Co [Fm3̄m], +0.5% uniaxial strain along [111]
functional: DFT (LDA)
mean atomic volume: 10 Å³ per atom
expt.: unstrained Co (Fm-3m): volume 11.13 Å³/atom (diffraction)

eta-Cu₂In [P6₃/mmc]
functional: MACE-MPA-0 (machine-learned potential)
mean atomic volume: 16 Å³ per atom

GeSiO₄ [Cmmm], +2% uniaxial strain along [010]
functional: DFT-PBEsol
mean atomic volume: 9 Å³ per atom

Cs₂AuTlI₆ [P4/mmm], at 4 GPa
functional: DFT (r2SCAN)
mean atomic volume: 38 Å³ per atom